Benchmark for Mg3Pt (P63/mmc)

Volume. Calculations give 18.93 Å³/atom with r²SCAN. Experiment gives 18.87 Å³/atom (diffraction).